First-principles data

Experimentally, unstrained LiHg (Pm-3m) has a volume of 17.76 Å³/atom (diffraction). Calculations on CsCl-type LiHg (Pm-3m) (+1.5% uniaxial strain along [110]) with PBE yield an atomic volume of 17 Å³/atom.